compound; symmetry; case; method; result; experiment
FeSeS; No. 14; -; DD-r²SCANH with spin-orbit coupling; calculated band gap Eg 1.48 eV; -
Li2ZnGa; No. 216; -; r2SCAN; formation energy from the elements -0.33 eV per atom; -
TaV7O; No. 119; -; PBEsol; net spin moment 0.00 μB per atom; -
Ca2YCu3O6; No. 12; -; r²SCAN, from the optical spectrum; Drude plasma frequency 3.90 eV; -
AgAu2Ge2Si3P6; No. 121; temperature: 900, bands: hse06, carriers: holes, doping: 19; phonons at Γ and the response to a field (r²SCAN); "ε_static as supplied to AMSET 22.2; effective PO phonon energy ħω_PO 12 meV"; -
Ta3C2(01-17) slab; No. 164; -; r2SCAN; work function φ 4.00 eV; -
PbNi2V2O8; No. 110; temperature: 300; r²SCAN+U; "r2SCAN+U BTE 4ph share of heat-carrying phonon scattering at T = 300 K 7.7 %; Λ50 (r2SCAN+U phonon BTE, 300 K) 44.2 nm"; -
AlBO3; No. 63; -; r2SCAN; cell volume per atom 8.3 A^3/atom; AlBO3 (R-3c): volume = 7.91 Å³/atom (diffraction)
Gd2CuTiO6; P21/c; -; HSE06, on the structure from r²SCAN+U; ion-clamped dielectric constant 4.85; -
Ag2AuGe; No. 25; -; G0W0 from r²SCAN; "τe at 2 eV (G₀W₀) 11.2 fs; G0W0 electron inelastic mean free path at 2 eV 12.3 nm; G0W0 electron inelastic mean free path at 5 eV 2.9 nm; hot-hole lifetime at 2 eV (G0W0) 13.6 fs; inelastic scattering length of holes at 2 eV in the G0W0 approximation 8.7 nm"; -
NiMnO2; R-3m; temperature: 300, grain: 20; HSE06; "four-phonon scattering fraction for heat-carrying phonons at 300 K (BTE, HSE06) 8.6 %; thermal-conductivity-weighted median phonon mean free path at 300 K from HSE06 BTE calculations 50.5 nm"; -
CuBe2GaTe4; No. 82; -; r2SCAN; electronic contribution to the dielectric constant from r2SCAN 8.65; -